## 2H-LiNbS2 (space group P63/mmc)
r2SCAN+rVV10 results
V/N: 16 Å3/atom
measured: volume = 15.49 Å³/atom (diffraction)